| Formula | Symmetry | System | Theory | Remark | Result | lab value |
|---|---|---|---|---|---|---|
| TiNbC2 | P4/mmm | (110) surface, 8.8 Å film | PET-OMAD-S (machine-learned potential) | - | E$_{surf}$ 1.71 J/m² | - |
| cubic AlAs (110) | - | 10.1 Å film | DFT-PBE | - | calculated VBM–CBM gap 0.81 eV | bulk AlAs (F-43m): band gap 2.16 eV (298 K) |
| BaSbCl | Cc | - | DFT-PBE | - | lattice parameter a 9.811 Å; cell parameter along the b axis 5.295 Å; c-axis lattice parameter 10.04 Å; mass density 4.282 g/cm^3; mean distance to the closest neighbouring atom 2.992 Å; angle between the a and c axes of the conventional cell 118.8 degrees | - |
| K2PdBrCl3 | Amm2 | - | DFT (LDA) | - | electron effective mass 0.84 m_e | - |
| HfTaTe$_{4}$ | P-3m1 | substitutional zirconium on the hafnium site, 1 in 4 | PBE+D3(BJ) | - | energy of substitution -0.22 eV | - |
| MnVP$_{2}$ | Pmn2$_{1}$ | - | AM05 | doubtful: it includes the strain energy of another functional's geometry | formation energy from the elements -0.80 eV/atom | - |
| Li (110) | Im-3m | 12.1 Å film | DFT-PBE | - | electron work function 3.24 eV | Li (Im-3m): work function 2.93 eV |
| AgPb | Pm-3m | neutral vacant lead site, 32-atom cell, Ag-rich | DFT (LDA) | doubtful: it includes the strain energy of another functional's geometry | E$_{form}$ 1.40 eV | - |
| Ag2InSn | - | (010) film, about 10 Å thick (on the ordered crystal's own axes), with Au for the outermost In | DFT-PBEsol | doubtful | density of states N(E) averaged over approximately E$_{F}$ ± 0.2 eV 0.279 states/eV per atom | - |
| RhCo (11-20) | P-6m2 | 6.6 Å film | DFT-PBE | - | mean distance to the closest neighbouring atom 2.478 Å; slab thickness between the outermost nuclei 5.288 Å; min. internuclear distance 2.394 Å | - |
| Zr$_{3}$CN$_{2}$ | I4/mmm | - | DFT-PBEsol | - | density of states N(E) averaged over approximately E$_{F}$ ± 0.4 eV 0.256 states/eV per atom | - |
| Pb$_{4}$SnS$_{5}$ | Immm | neutral vacant sulfur site (site 3 of 3), 30-atom cell, from the pure elements | TPSS | doubtful: it includes the strain energy of another functional's geometry | E$_{form}$ 2.12 eV | - |
| Zr$_{2}$GeSiO$_{8}$ | P-4m2 | neutral vacant zirconium site, 24-atom cell | DFT-PBEsol | doubtful | largest atomic spin magnetic moment 0.522 μB | - |
| GeBiSbTe4 | R3m | substitutional Se on the Te site (next to 3 Bi), 1 of 16 replaced | r²SCAN+rVV10 | - | lattice parameter a 4.282 Å; average bond length at the dopant site (3 nearest neighbors) 2.870 Å; atomic volume change ΔΩ/Ω$_{0}$ -0.980 % | - |
| NaCl-type ThN (001) | - | 5.1 Å film | DFT-r2SCAN | - | E$_{surf}$ 1.29 J/m² | - |
| In$_{3}$Ga$_{2}$AlN$_{6}$ | Cm | neutral vacant gallium site (site 2 of 2), 36-atom cell | DFT-PBEsol | doubtful: the moment doesn't fit the electron count, so bands are partly filled on this k-mesh | calculated largest energy gap near the Fermi level 0.405 eV; calculated electronic gap between occupied and empty levels 0.000 eV | - |